Q: What does DFT-PBE give for fcc Co?
A: The volume per atom is 11.0 Å³ per atom.
As measured, Co (Fm-3m) has a volume of 11.13 Å³/atom (diffraction).

Task: estimate the DFT (r2SCAN) result for cubic perovskite SrFeO3 (Pm-3m).
Answer: volume per atom 11.3 Å³ per atom

Task: estimate the DFT-PBEsol result for Ti2Ta2Ru5Ni (P4mm) (-2.4% axial strain in the [100] direction).
Answer: volume per atom 14.2 Å³ per atom

Q: What does DFT-PBE give for La5Fe2Al3 (Cmcm)?
A: The volume per atom is 25.8 Å³ per atom.

Q: What does revPBE+D3(BJ) give for MgAgZnSn (F-43m)?
A: The volume per atom is 18.8 Å³ per atom.

Q: What does DFT (r2SCAN) give for Cs3ZnBr5 (I4/mcm) (-1.5% biaxial strain parallel to (001))?
A: The volume per atom is 39.0 Å³ per atom.

Q: What does DFT-PBEsol give for Ti3Mo3Al2C4 (P-3m1)?
A: The volume per atom is 12.1 Å³ per atom.

Task: estimate the MACE-MPA-0+D3(BJ) (machine-learned potential) result for Bi2O2Se (I4/mmm) (+3% axial strain in the [001] direction).
Answer: volume per atom 18.8 Å³ per atom
In the lab, unstrained Bi2O2Se (I4/mmm) shows a volume of 18.49 Å³/atom (diffraction).